We ran r2SCAN on Cu₃Ag₇ (No. 12) (no spin) and found that its average volume per atom is 15.6 Å^3/atom.

We ran r2SCAN on Co₄Al₃Ge (No. 47) and found that its average volume per atom is 11.5 Å^3/atom.

We ran r2SCAN on PbTiTeO₆ (No. 163) and found that its average volume per atom is 14.1 Å^3/atom.

When IrCu72Si23 (P-6m2) is calculated with r2SCAN, the average volume per atom is 11.7 Å^3/atom.

When Au₂Ga (No. 36) is calculated with r2SCAN, the average volume per atom is 17.2 Å^3/atom. In experiments on it, the volume is 16.81 Å³/atom (diffraction).

When Sr₂₄Nb₁₅O₆₀(PO₄) (No. 160) is calculated with r2SCAN, the average volume per atom is 15.5 Å^3/atom.

We ran r2SCAN on Sc₅GeS₅ (No. 12) and found that its average volume per atom is 19.9 Å^3/atom.

We ran r2SCAN on magnesium boron nitride (No. 185) and found that its average volume per atom is 12.4 Å^3/atom. Measurements on Mg3BN3 (P63/mmc) find a volume of 12.46 Å³/atom (diffraction).

We ran HSEsol on CsAuGeSe₃ (No. 12) and found that its average volume per atom is 32.3 Å^3/atom.

We ran r2SCAN on Nb4Ru (C2/m) and found that its average volume per atom is 17.0 Å^3/atom.

When Ir7Al (Fm-3m) is calculated with r2SCAN, the average volume per atom is 14.1 Å^3/atom.

We ran r2SCAN on L12 FeNi₃ and found that its average volume per atom is 10.8 Å^3/atom. As measured, it has a volume of 11.14 Å³/atom (diffraction).

When AgRhTe₄ (No. 14) is calculated with r2SCAN+rVV10, the average volume per atom is 25.1 Å^3/atom.

When Hf5NbC5 (C2/m) is calculated with r2SCAN, the average volume per atom is 13.3 Å^3/atom.

We ran PBEsol on PrPa₁₅N₁₆ (No. 229) and found that its average volume per atom is 14.8 Å^3/atom.

When Li₃UO₄ (No. 139) is calculated with r2SCAN, the average volume per atom is 10.4 Å^3/atom.